GGA-PBEsol predicts that Ge3N4 (space group P31c) (-2% biaxial strain in the (10-10) plane) has an energy relative to the unstrained cell of 10.53 meV/atom and a mean in-plane stress, positive in tension of -6.827 GPa.
PET-OMat-S (machine-learned potential) predicts that ordered PbSi0.5Ge1.5 (space group P3m1) (remark: without LO-TO splitting) has a top optical phonon of 334 cm⁻¹.
r²SCAN gives Ge2ZrHfO6 (space group Amm2) a mean electron mass of 0.56 electron masses.
GGA-PBEsol predicts that CsCl (space group Pm-3m) (-3% biaxial strain in the (110) plane) has a calculated band gap of 4.96 eV. Experiment gives unstrained CsCl (Pm-3m) a band gap of 8.3 eV.
r²SCAN gives rock-salt ScN (remark: without LO-TO splitting) a top optical phonon of 305 cm⁻¹. In experiments on ScN (Fm-3m), the highest zone-centre phonon is 340.7 cm⁻¹ (film, spectroscopic ellipsometry).
MACE-MPA-0 (machine-learned potential) predicts that intermetallic TiWAl10 (space group P312) has an energy of formation of -0.19 eV per atom.
GFN1-xTB (tight binding) gives Pt a volume of 17.3 Å³ per atom. Experiment gives Pt (Fm-3m) a volume of 15.09 Å³/atom (diffraction).
r²SCAN predicts that ordered Si0.5Ge0.5 (space group R-3m) (uniaxially strained by +1.5% along [0001], zero transverse strain) has a calculated band gap of 0.54 eV. In the lab, Si0.5Ge0.5 (alloy, amorphous) shows an optical gap of 1.43 eV (film, hydrogenated a-Si,Ge:H, about 50 at.% Ge, magnetron sputtered, Tauc plot).
MEAM (force field) gives L11 PtCu (space group R-3m) (+1% uniaxial strain along [0001]) a volume of 13.9 Å³ per atom.
SevenNet-0 (machine-learned potential) gives ordered Cd0.75Hg0.25Te (space group P-43m) (pressurized to 2 GPa) a volume of 34.8 Å³ per atom.
PBE+U predicts that VMn3O6 (space group Cmmm) has a largest spin moment on one atom of 4.110 μB.
GGA-PBEsol gives YAlO3 (yttrium aluminum oxide) (space group R-3c) (initial space group R3c) a calculated smallest direct gap of 5.112 eV.
LAK gives Sn7Si5 (tin silicide) (space group P3m1) (-3% (0001) biaxial strain) (remark: doubtful) an energy relative to the unstrained cell of 21.34 meV/atom.
GGA-PBE predicts that Ba3SrNb2O9 (barium strontium niobium oxide) (space group P-3m1) (shear strain of +2.25% between the [1-100] and [11-20] directions) has a mean distance to the nearest neighbour of 2.173 Å, a shortest distance from Ba to its first shell of neighbours of 2.788 Å and a longest distance from Ba to its first shell of neighbours of 3.032 Å.
GGA-PBEsol gives CaVS3 (calcium vanadium sulfide) (space group P4mm) a net moment of 0.20 μB per atom.
HSE06@PBE predicts that PbGeSi2O8 (space group C2) has a calculated smallest direct gap of 3.730 eV.